ordered ScTa<sub>0.25</sub>Nb<sub>0.75</sub>O<sub>4</sub> (C2, monoclinic) was studied in DFT-r2SCAN, where its mean atomic volume equals 11.7 Å3/atom.
ordered In<sub>0.25</sub>Ga<sub>0.25</sub>Al<sub>0.5</sub>P<sub>0.5</sub>Sb<sub>0.5</sub> (Cm, monoclinic) was studied in PET-OMAD-S (machine-learned potential), where its mean atomic volume equals 25.5 Å3/atom.
Within DFT-PBEsol, MgCu<sub>2</sub>SiSe<sub>3</sub>Te (Cm, monoclinic) is found to have a mean atomic volume of 23.0 Å3/atom.
InGaSe<sub>3</sub> (Cc, monoclinic) was studied in PET-OMat-S (machine-learned potential), where its mean atomic volume equals 28.6 Å3/atom.
Cs<sub>2</sub>GeF<sub>2</sub>Cl<sub>4</sub> (I4/mmm, tetragonal) was studied in DFT-PBEsol, where its mean atomic volume equals 27.6 Å3/atom.
Within DFT-PBEsol, In2Al3P3Sb2 (R3m) is found to have a mean atomic volume of 25.7 Å3/atom.
La<sub>5</sub>IrGa<sub>2</sub> (Pbam, orthorhombic) was studied in DFT-PBEsol, where its mean atomic volume equals 28.2 Å3/atom.
Y<sub>3</sub>Ga<sub>2</sub>Ge<sub>2</sub> (C2/m, monoclinic) was studied in DFT-PBEsol, where its mean atomic volume equals 21.4 Å3/atom.
ScCuIn (P6<sub>3</sub>/mmc, hexagonal) was studied in PET-OMat-S (machine-learned potential), where its mean atomic volume equals 19.0 Å3/atom.
Within DFT-r2SCAN, HgBi2 (P-3m1) is found to have a mean atomic volume of 33.9 Å3/atom.
Within PET-OMAD-S+D3(BJ) (machine-learned potential), Cs<sub>3</sub>Au<sub>2</sub>Br (P4/mmm, tetragonal) is found to have a mean atomic volume of 33.7 Å3/atom.
Pt4Zn2InGa (Amm2) was studied in DFT-r2SCAN, where its mean atomic volume equals 15.2 Å3/atom.
Mg2La4Ir5RhGa8 (I-42m) was studied in PET-OMAD-S (machine-learned potential), where its mean atomic volume equals 19.2 Å3/atom.
Fe6IrSn (C2/m) was studied in DFT-HSE06, where its mean atomic volume equals 13.8 Å3/atom.
Zr6AuAg (I4/mmm) was studied in DFT-r2SCAN, where its mean atomic volume equals 21.6 Å3/atom.
CaBi<sub>2</sub>O<sub>4</sub> (C2/m, monoclinic) was studied in DFT (LDA), where its mean atomic volume equals 16.3 Å3/atom.
Within DFT-r2SCAN, Ta3Si5Ge (C2) is found to have a mean atomic volume of 14.7 Å3/atom.
HgPb<sub>2</sub>Br<sub>4</sub> (C2/m, monoclinic) was studied in DFT-PBEsol, where its mean atomic volume equals 36.7 Å3/atom.
Within PET-OMAD-S (machine-learned potential), B1 NaCl is found to have a mean atomic volume of 22.1 Å3/atom. Measurements on it find a volume of 22.43 Å³/atom (298 K, diffraction).
ordered RbCl<sub>0.2</sub>I<sub>0.8</sub> (Immm, orthorhombic) was studied in DFT-r2SCAN, where its mean atomic volume equals 47.7 Å3/atom.
Within DFT-PBEsol, Pb2SeTe (Pmn21) is found to have a mean atomic volume of 31.1 Å3/atom.
Within DFT-r2SCAN, Ta<sub>4</sub>Co<sub>7</sub>RuAl<sub>4</sub> (P-43m, cubic) is found to have a mean atomic volume of 13.2 Å3/atom.
CdC<sub>4</sub>N<sub>2</sub>H<sub>4</sub>Cl<sub>2</sub> (C2/m, monoclinic) was studied in DFT-r2SCAN, where its mean atomic volume equals 13.2 Å3/atom. In the lab, it shows a volume of 12.78 Å³/atom (295 K, diffraction).
VF3 (Pnma) was studied in DFT-r2SCAN, where its mean atomic volume equals 12.7 Å3/atom. Measurements on VF3 (R-3c) find a volume of 12.95 Å³/atom (diffraction).
Within MEAM (force field), Co2Ni3Al2 (C2/m) is found to have a mean atomic volume of 11.6 Å3/atom.
Within rev-vdW-DF2, BN (P-6m2) is found to have a mean atomic volume of 8.9 Å3/atom. Measurements on BN (F-43m) find a volume of 5.91 Å³/atom (diffraction).
FeAsO4 (Pmn21) was studied in DFT-r2SCAN (remark: not the ground state), where its mean atomic volume equals 11.1 Å3/atom. In the lab, FeAsO4 (P21/c) shows a volume of 12.36 Å³/atom (diffraction).
Within DFT-PBEsol, Ti<sub>8</sub>Si (I4/mmm, tetragonal) is found to have a mean atomic volume of 15.9 Å3/atom.
Within DFT-PBEsol, ordered Mg<sub>0.25</sub>Zn<sub>0.75</sub>Se<sub>0.375</sub>S<sub>0.125</sub>Te<sub>0.5</sub> (Fmm2, orthorhombic) is found to have a mean atomic volume of 25.6 Å3/atom.
Within DFT-r2SCAN, PtPdTe<sub>4</sub> (C2/m, monoclinic) is found to have a mean atomic volume of 25.5 Å3/atom.
InAgSeSO8 (Cm) was studied in DFT-PBEsol, where its mean atomic volume equals 14.2 Å3/atom.
ordered Na<sub>0.5</sub>Li<sub>0.5</sub>In<sub>0.5</sub>Ga<sub>0.5</sub>S<sub>2</sub> (C2, monoclinic) was studied in PET-OMAD-S (machine-learned potential), where its mean atomic volume equals 23.2 Å3/atom.